First-principles data

Q: What does SOGGA11 give for CaAlPO [P63mc]?
A: The lowest zone-center optical phonon frequency (negative if imaginary) is 87.61 1/cm.

Q: What does WC give for Mg3ZnS4 [I-42m] (remark: doubtful: it includes the strain energy of another functional's geometry)?
A: The enthalpy of formation is -1.28 eV per atom.

Task: estimate the PET-OMAD-S (machine-learned potential) result for IrB2 [#59].
Answer: lowest zone-center optical phonon frequency (negative if imaginary) 86.31 1/cm

Task: estimate the GGA-PBEsol result for Y6CN2O3 [#12].
Answer: enthalpy of formation -2.31 eV per atom

Task: estimate the HISS result for GaTaO4 [#65] (remark: without LO-TO splitting).
Answer: highest-frequency Γ mode without LO–TO splitting 878 1/cm

Task: estimate the r²SCAN result for Ni3Pd [#139] (fixed Pt3Pd cell).
Answer: mean nearest-neighbour distance 2.775 Å and average nearest-neighbor distance at the 12-coordinate Ni site 2.778 Å

Q: What does SevenNet-0 (machine-learned potential) give for VB2 [#166] (+1.6% [0001] uniaxial strain)?
A: The V/N is 8.6 Å³ per atom.
Measurements on unstrained VB2 (P6/mmm) find a volume of 7.93 Å³/atom (295 K, diffraction).

Task: estimate the LAK result for SrLaAgGe [F-43m] (remark: doubtful).
Answer: density of states within about 0.2 eV of the Fermi energy 0.395 states/eV per atom and average electron speed at the Fermi level 3.622 10⁵ m/s